First-principles data

Q: What does PBE give for B1 magnesium sulfide (at 2.5 GPa)?
A: The volume is 17.3 Å³/atom.
As measured, MgS (Fm-3m) at ambient pressure has a volume of 17.61 Å³/atom (diffraction).

Task: estimate the r2SCAN+rVV10 result for WMoN2 (Pmm2).
Answer: volume 10.1 Å³/atom

Task: estimate the PBE result for GaInSb₂ (No. 156).
Answer: volume 33.3 Å³/atom

Task: estimate the rev-vdW-DF2 result for Mo₃Se₈W (No. 187).
Answer: volume 20.5 Å³/atom

Task: estimate the PBEsol result for Cd₂HgTe₄Zn (No. 156) (P3m1 order with 10% unlike pairs).
Answer: volume 32.7 Å³/atom

Task: estimate the PBEsol result for O₅RbV₂ (No. 59).
Answer: volume 15.4 Å³/atom

Task: estimate the PET-OMat-S+D3(BJ) (machine-learned potential) result for SeTeW (No. 186).
Answer: volume 22.1 Å³/atom

Q: What does PBE+D3(BJ) give for TiSSe (P3m1)?
A: The volume is 19.3 Å³/atom.

Q: What does rigid-ion Morse (force field) give for Al₂O₆SnSr (No. 44)?
A: The volume is 10.5 Å³/atom.

Task: estimate the r2SCAN result for CdLi₂S₄Si (No. 82).
Answer: volume 20.8 Å³/atom

Task: estimate the PBEsol result for O₂SSnTi (No. 25) (at 5 GPa).
Answer: volume 14.4 Å³/atom

Q: What does LDA give for CdS₃Sn (No. 148)?
A: The volume is 21.4 Å³/atom.

Task: estimate the CHGNet 0.3.0+D3(BJ) (machine-learned potential) result for Ga2PSb (P-4m2) (-1.2% biaxial strain in the (001) plane) (remark: doubtful: it relaxed to a cell whose proportions differ from the given one's by over 8%).
Answer: volume 23.5 Å³/atom

Q: What does LDA give for chromium disulfide (No. 227) (started as R-3m)?
A: The volume is 16.2 Å³/atom.

Task: estimate the PET-OMat-S (machine-learned potential) result for Ba₂GaO₆Ta (No. 123).
Answer: volume 13.8 Å³/atom

Q: What does PBE give for BeTi (No. 221)?
A: The volume is 12.6 Å³/atom.